First-principles data

rhombohedral Ca$_2$AuO$_2$I (space group R$\bar{3}$m); r2SCAN meta-GGA; volume per atom 21.6 Å3/atom
rock salt scandium nitride, (110) in-plane biaxial strain of +0.75%; PET-OMAD-S (machine-learned potential); volume per atom 11.3 Å3/atom; vs measured: unstrained ScN (Fm-3m): volume = 10.94 Å³/atom (diffraction)
6R-TaSe2 (space group R3m), +0.5% uniaxial strain along [11-20]; HSE06+D3(BJ); volume per atom 20.2 Å3/atom; vs measured: unstrained TaSe2 (P63/mmc): volume = 21.58 Å³/atom (diffraction)
LiTiZr2O6 (space group I4/m); SevenNet-0 (machine-learned potential); volume per atom 10.5 Å3/atom
CrRh3 (space group Pm-3m), +2% biaxial strain in the (001) plane; MACE-MPA-0 (machine-learned potential); volume per atom 14.1 Å3/atom
Pb4STe3 (space group P4/mmm); optPBE-vdW; volume per atom 34.0 Å3/atom
hexagonal Zr$_4$ZnC$_2$Bi (space group P$\bar{6}$m2), (10$\bar{1}$0) in-plane biaxial strain of +2%; MACE-MPA-0 (machine-learned potential); volume per atom 18.4 Å3/atom
rhombohedral ordered ZnSe$_{0.8}$Te$_{0.2}$ (space group R3m); SevenNet-0 (machine-learned potential); volume per atom 24.7 Å3/atom